Compound; Symmetry; System; Method; Result; experiment
BaSr3In2O6Cl2; P21; -; DFT (r2SCAN); bulk modulus B 78 GPa; -
KCdAs; P4/nmm; -; DFT (r2SCAN); calculated band-gap energy 0.65 eV; -
Sc2CSe; Fd-3m; (100)-oriented surface; DFT (r2SCAN); r²SCAN adsorption energy E_ads of molecularly adsorbed NH3 -0.95 eV; -
double perovskite tricalcium tungstate; -; -; r2SCANh; calculated band-gap energy 4.51 eV; band gap = 3.6 eV (powder, diffuse reflectance)